According to GFN1-xTB (tight binding), trigonal SnSi3 in P3m1 has a lowest optical phonon at the zone centre (negative if imaginary) of 55.67 cm⁻¹.
At the GGA-PBEsol level, monoclinic NbTaN in Cm (under biaxial strain of +1.6% in the (001) plane, other dimensions fixed) shows a mean distance to the nearest neighbour of 2.161 Å, a shortest distance from Ta to its first shell of neighbours of 2.151 Å and a longest distance from Ta to its first shell of neighbours of 2.168 Å.
At the GGA-PBEsol level, anatase-type SnO2 in I41/amd shows a static dielectric constant of 9.6. As measured, SnO2 (cassiterite, P42/mnm) has a static permittivity of 14 (natural mineral grains).
According to MACE-MPA-0 (machine-learned potential), anhydrite (CaSO4) in Cmcm has a volume of 13.2 Å³/atom. Experimentally, it has a volume of 12.73 Å³/atom (diffraction).